beryllonite (NaBePO4): calculated and measured properties

Volume
- calculated, DFT (LDA): 10.26 Å³/atom
- calculated, DFT-r2SCAN: 10.66 Å³/atom
- calculated, revPBE: 11.55 Å³/atom
- calculated, DFT-PBE: 11.14 Å³/atom
- calculated, DFT-HSE06: 10.79 Å³/atom
- calculated, r2SCAN+D4: 10.53 Å³/atom
- calculated, r2SCAN+D3: 10.47 Å³/atom
- calculated, PBE+D3: 10.73 Å³/atom
- calculated, r2SCANh: 10.59 Å³/atom
- calculated, RPBE: 11.62 Å³/atom
- calculated, B3LYP: 10.98 Å³/atom
- calculated, DFT-PBEsol: 10.78 Å³/atom
- calculated, r2SCAN0: 10.49 Å³/atom
- calculated, PBE0: 10.78 Å³/atom
- experiment: 10.74 Å³/atom (diffraction)
- experiment: 10.65 Å³/atom (diffraction)